Computed values

| Formula | Symmetry | System | Method | Remark | V/N [Å^3/atom] | measured |
|---|---|---|---|---|---|---|
| half-Heusler ZnNaSb | - | - | PET-OMat-S (machine-learned potential) | - | 24 | ZnNaSb (P4/nmm): volume = 24.61 Å³/atom (diffraction) |
| Co$_{2}$BaSb$_{2}$ | Fmmm | - | LDA | doubtful | 21 | - |
| Ca$_{2}$RbCsAsSb | P4mm | - | PBEsol | - | 38 | - |
| Y$_{2}$SiS | R$\bar{3}$m | - | r2SCAN+SOC | - | 23 | - |
| Al$_{3}$GaN$_{4}$ | P$\bar{4}$3m | 5 GPa | PET-OMat-S (machine-learned potential) | - | 11 | - |
| PbCs$_{2}$F$_{6}$ | P$\bar{3}$m1 | - | SevenNet-0 (machine-learned potential) | - | 22 | - |
| WHfC | P31m | - | r2SCAN+SOC | - | 14 | - |
| Pd$_{2}$Nb$_{5}$Hf | Immm | (100) plane strained biaxially by +2% | OFR2 | - | 17 | - |